1. Co-Fe-Al compound Co₂FeAl (space group P4/mmm): GGA-PBEsol ΔE_f -0.32 eV per atom [measured: Co2FeAl (alloy, Pm-3m): formation enthalpy -90 kJ/mol (298 K, high-temperature direct synthesis calorimetry)]
2. Ag2HgSnS3Se (space group Cm), -2% uniaxial strain along [010]: BEEF-vdW V/N 26.9 A^3/atom
3. β-CuCNS (space group P6₃mc): GGA-PBEsol (remark: without LO-TO splitting) highest optical phonon frequency at Γ 2200 cm-1 [measured: CuCNS (3-layer polytype, R3m): highest zone-centre phonon 2173 cm⁻¹ (powder, Raman)]
4. HgPtCl₆ (mercury platinum chloride) (space group C2/m), -1.5% uniaxial deformation along [001]: rVV10 ΔE vs. the undeformed cell 0.472 meV atom⁻¹, axial stress under uniaxial loading (tensile positive) -0.405 GPa
5. CaWO4 (space group I41/a): r²SCAN shear modulus (VRH average) 38.00 GPa, polycrystalline Young's modulus (Hill) 99.22 GPa, elastic modulus C11 152.3 GPa, elastic modulus C12 68.44 GPa, elastic modulus C13 48.04 GPa, elastic modulus C33 135.7 GPa [measured: shear modulus 37.41 GPa (tetragonal, 293 K, Hill average of measured adiabatic single-crystal elastic constants), Young's modulus 96 GPa, C11 141 GPa (scheelite, single crystal, 298 K), C12 61 GPa (scheelite, single crystal, 298 K), C13 41 GPa (scheelite, single crystal, 298 K), C33 125 GPa (scheelite, single crystal, 298 K)]
6. Co-Rh-Au compound CoRh₂Au (space group I-4m2): AM05 calculated E_gap 0.00 eV
7. In₂GeO (space group I-42d): SOGGA ΔE_f -0.44 eV per atom
8. BaCa₃Zn₄Ge₄ (barium calcium zinc germanide) (space group C2/m): r²SCAN unit-cell edge length a 18.88 angstrom, cell length b 4.305 angstrom, lattice constant c 7.449 angstrom, ρ 4.830 g/cm^3, nearest-neighbor distance averaged over all atoms 2.730 angstrom, conventional unit-cell parameter β 113.1 °
9. 2H-MoTe₂ (space group P6₃/mmc), sheared by +4.5% between the [1-100] and [0001] axes: r²SCAN+rVV10 nearest-neighbor distance averaged over all atoms 2.717 angstrom, distance from molybdenum to the closest atom in its first coordination shell 2.716 angstrom, maximum first-shell bond length around molybdenum 2.725 angstrom
10. Mn-Co compound MnCo (space group Pmma): HSE06 V/N 9.8 A^3/atom
11. PbGe₂Br₆ (space group C2/m): r²SCAN ΔE_f -0.81 eV per atom
12. W₂OF₈ (space group C2/m): r²SCAN+rVV10 ΔE_f -2.65 eV per atom
13. CaAu2 (space group Imma), on the lattice of CaZn2: HISS calculated E_gap 0.00 eV
14. SrCaHf₂N₄ (strontium calcium hafnium nitride) (space group P4mm): GGA-PBEsol lowest optical phonon frequency at Γ (imaginary shown as negative) -74.55 cm-1, mean electronic dielectric constant ε_∞ 6.825, isotropically averaged refractive index n(λ → ∞) 2.613
15. Ga₂InN₂As (space group Imm2), biaxial ε_∥ = -1.5%, (001) plane: GGA-PBEsol density of states within about 0.2 eV of the Fermi energy 0.188 states/eV per atom, ΔE vs. the undeformed cell 3.215 meV atom⁻¹, average in-plane stress (σ_xx + σ_yy)/2 (tensile > 0) -2.096 GPa
16. InSbTe3 (space group Cm): HSE06+D3(BJ) V/N 29.8 A^3/atom